Within optB88-vdW, 2H-Si0.5Ge0.5 is found to have an elastic tensor component C33 of 180.2 GPa, an elastic tensor component C44 of 44.39 GPa, a Poisson's ratio (Voigt–Reuss–Hill average) of 0.197, a HV (empirical estimate) of 8.431 GPa, a polycrystalline longitudinal sound velocity of 6.217 km/s and a vt (polycrystal) of 3.819 km/s.
Within DFT (PBEsol), S8 Sn3 Zr1 (space group R-3m) is found to have an elastic tensor component C33 of 77.48 GPa, an elastic tensor component C44 of 21.38 GPa and a directionally averaged hole effective mass (harmonic mean) of 0.873 m₀.
Within DFT (LDA), Si2 Sn1 (space group P3m1) is found to have an elastic tensor component C33 of 156.3 GPa and an elastic tensor component C44 of 43.29 GPa.
Within PW91, K1 Mg1 Sb1 (space group P4/nmm) is found to have an elastic tensor component C33 of 34.39 GPa, an elastic tensor component C44 of 11.38 GPa, a Poisson's ratio (Voigt–Reuss–Hill average) of 0.234, a polycrystalline longitudinal sound velocity of 3.684 km/s, a vt (polycrystal) of 2.171 km/s and an elastic Debye temperature θD of 224.1 K.
Within r2SCAN+D3(BJ), Mg1 Pb2 Se1 Te2 (space group P3m1) (at 3 gigapascals) is found to have an elastic tensor component C33 of 92.84 GPa, an elastic tensor component C44 of 46.75 GPa, a Poisson's ratio (Voigt–Reuss–Hill average) of 0.297, a polycrystalline longitudinal sound velocity of 3.683 km/s, a vt (polycrystal) of 1.978 km/s and an elastic Debye temperature θD of 216.9 K.
Within DFT (LDA), hexagonal GaN is found to have an elastic tensor component C33 of 404.0 GPa, an elastic tensor component C44 of 93.43 GPa, a Poisson's ratio (Voigt–Reuss–Hill average) of 0.267, a HV (empirical estimate) of 16.58 GPa, a polycrystalline longitudinal sound velocity of 7.447 km/s and a vt (polycrystal) of 4.200 km/s. Experimentally, it has a C33 of 398 GPa (wurtzite), a C44 of 105 GPa (single crystal, 300 K), a Poisson's ratio of 0.18 (single crystal, 298 K), a Vickers hardness of 12 GPa (wurtzite, single crystal, 2 N load, average, as-grown, Vickers indentation), a longitudinal speed of sound of 7.799 km/s (single crystal, average of measured single-crystal elastic constants) and a transverse speed of sound of 4.44 km/s (from the single-crystal elastic constants).
Al1 As1 B1 N1 (space group P-6m2) (fixed AlBNP cell) was studied in DFT (LDA), where its elastic tensor component C33 equals 45.39 GPa and its elastic tensor component C44 equals 2.42 GPa.
Within DFT (r2SCAN), As2 Ga3 Sb1 (space group I-4m2) is found to have an elastic tensor component C33 of 104.2 GPa, an elastic tensor component C44 of 52.16 GPa, a Poisson's ratio (Voigt–Reuss–Hill average) of 0.233, a HV (empirical estimate) of 6.348 GPa, a polycrystalline longitudinal sound velocity of 4.734 km/s and a vt (polycrystal) of 2.794 km/s.
Al1 Ga1 O6 Sc2 (space group R3) (fixed Sc2InAlO6 cell) was studied in DFT (r2SCAN), where its elastic tensor component C33 equals 205.9 GPa, its elastic tensor component C44 equals 52.81 GPa, its Poisson's ratio (Voigt–Reuss–Hill average) equals 0.276, its polycrystalline longitudinal sound velocity equals 7.112 km/s, its vt (polycrystal) equals 3.955 km/s and its elastic Debye temperature θD equals 588.2 K.
Within DFT (PBEsol), AuBeSb (space group P63mc) is found to have an elastic tensor component C33 of 91.41 GPa, an elastic tensor component C44 of 18.34 GPa, a Poisson's ratio (Voigt–Reuss–Hill average) of 0.347, a polycrystalline longitudinal sound velocity of 3.353 km/s, a vt (polycrystal) of 1.623 km/s and an elastic Debye temperature θD of 201.4 K.
Within DFT (LDA), ordered In0.5Ga0.5P (space group P-4m2) (fixed InGaAs2 cell) is found to have an elastic tensor component C33 of 85.15 GPa, an elastic tensor component C44 of 47.17 GPa, a Poisson's ratio (Voigt–Reuss–Hill average) of 0.170, a polycrystalline longitudinal sound velocity of 4.837 km/s, a vt (polycrystal) of 3.051 km/s and an elastic Debye temperature θD of 343.1 K.
Rb2PdBr4 (space group P4/mmm) was studied in DFT (PBEsol), where its elastic tensor component C33 equals 18.91 GPa, its elastic tensor component C44 equals 6.91 GPa, its Poisson's ratio (Voigt–Reuss–Hill average) equals 0.250, its polycrystalline longitudinal sound velocity equals 2.242 km/s, its vt (polycrystal) equals 1.294 km/s and its elastic Debye temperature θD equals 129.1 K.
In1 N3 Sc2 (space group P-3m1) was studied in optB86b-vdW, where its elastic tensor component C33 equals 375.8 GPa, its elastic tensor component C44 equals 100.5 GPa, its Poisson's ratio (Voigt–Reuss–Hill average) equals 0.242, its polycrystalline longitudinal sound velocity equals 7.888 km/s, its vt (polycrystal) equals 4.602 km/s and its elastic Debye temperature θD equals 667.1 K.
2H-WTe2 was studied in rVV10, where its elastic tensor component C33 equals 50.91 GPa, its elastic tensor component C44 equals 17.20 GPa and its Poisson's ratio (Voigt–Reuss–Hill average) equals 0.214.
Within DFT (PBEsol), Co2NBr (space group P-4m2) is found to have an elastic tensor component C33 of 200.0 GPa, an elastic tensor component C44 of 8.50 GPa, a Poisson's ratio (Voigt–Reuss–Hill average) of 0.401, a polycrystalline longitudinal sound velocity of 4.434 km/s, a vt (polycrystal) of 1.805 km/s and an elastic Debye temperature θD of 254.7 K.
Within PBE+D4, As1 In3 P2 (space group I-4m2) is found to have an elastic tensor component C33 of 86.63 GPa, an elastic tensor component C44 of 38.68 GPa, a Poisson's ratio (Voigt–Reuss–Hill average) of 0.295, a HV (empirical estimate) of 4.392 GPa, a polycrystalline longitudinal sound velocity of 4.485 km/s and a vt (polycrystal) of 2.417 km/s.
CoNiSn4 (space group P4/mmm) was studied in RPBE, where its elastic tensor component C33 equals 167.5 GPa, its elastic tensor component C44 equals 37.58 GPa, its Poisson's ratio (Voigt–Reuss–Hill average) equals 0.297, its polycrystalline longitudinal sound velocity equals 4.376 km/s, its vt (polycrystal) equals 2.352 km/s and its elastic Debye temperature θD equals 284.2 K.
Within DFT (PBE), t-Te is found to have an elastic tensor component C33 of 63.64 GPa, an elastic tensor component C44 of 29.23 GPa, a Poisson's ratio (Voigt–Reuss–Hill average) of 0.214, a polycrystalline longitudinal sound velocity of 2.588 km/s, a vt (polycrystal) of 1.561 km/s and an elastic Debye temperature θD of 157.1 K. Experiment gives it a C33 of 72.2 GPa (single crystal, 295 K, sound velocity), a C44 of 31.2 GPa (trigonal, single crystal, constant electric field), a Poisson's ratio of 0.33 (hexagonal), a longitudinal speed of sound of 2610 m/s, a transverse speed of sound of 1.41 km/s (polycrystal, 98% dense, ultrasonic pulse-echo) and a Debye temperature of 153 K (low-temperature value).
Within PBE+D3(BJ), S1 Se1 Zr1 (space group P3m1) (fixed SnSSe cell) is found to have an elastic tensor component C33 of 38.01 GPa and an elastic tensor component C44 of 8.36 GPa.
N1 Nb1 (space group I41md) was studied in DFT (PBE), where its elastic tensor component C33 equals 610.6 GPa, its elastic tensor component C44 equals 211.2 GPa, its Poisson's ratio (Voigt–Reuss–Hill average) equals 0.203, its polycrystalline longitudinal sound velocity equals 8.771 km/s, its vt (polycrystal) equals 5.357 km/s and its elastic Debye temperature θD equals 793.4 K. In the lab, N1 Nb1 (hexagonal epsilon-N1 Nb1, P63/mmc) shows a Poisson's ratio of 0.272 (ceramic, 300 K, ultrasonic interferometry), a longitudinal speed of sound of 8.77 km/s (ceramic, 300 K, ultrasonic interferometry) and a transverse speed of sound of 4.91 km/s (ceramic, 300 K, ultrasonic interferometry). In the lab, N1 Nb1 (phase not stated) shows a Debye temperature of 309 K.
CdZnS2 (space group P3m1) was studied in DFT (PBE), where its elastic tensor component C33 equals 115.5 GPa, its elastic tensor component C44 equals 19.31 GPa, its Poisson's ratio (Voigt–Reuss–Hill average) equals 0.331, its polycrystalline longitudinal sound velocity equals 4.529 km/s, its vt (polycrystal) equals 2.274 km/s and its elastic Debye temperature θD equals 266.8 K.
S1 Se2 Sr3 (space group P-6m2) (fixed Ca3SSe2 cell) was studied in DFT (PBE), where its elastic tensor component C33 equals 136.8 GPa and its elastic tensor component C44 equals 52.92 GPa.
Within DFT (PBEsol), Al1 B2 In1 N4 (space group R3m) is found to have an elastic tensor component C33 of 616.1 GPa, an elastic tensor component C44 of 73.22 GPa and a Poisson's ratio (Voigt–Reuss–Hill average) of 0.394.
Within rVV10, ordered Ga0.5Al0.5P (space group P-4m2) is found to have an elastic tensor component C33 of 123.5 GPa and an elastic tensor component C44 of 62.50 GPa.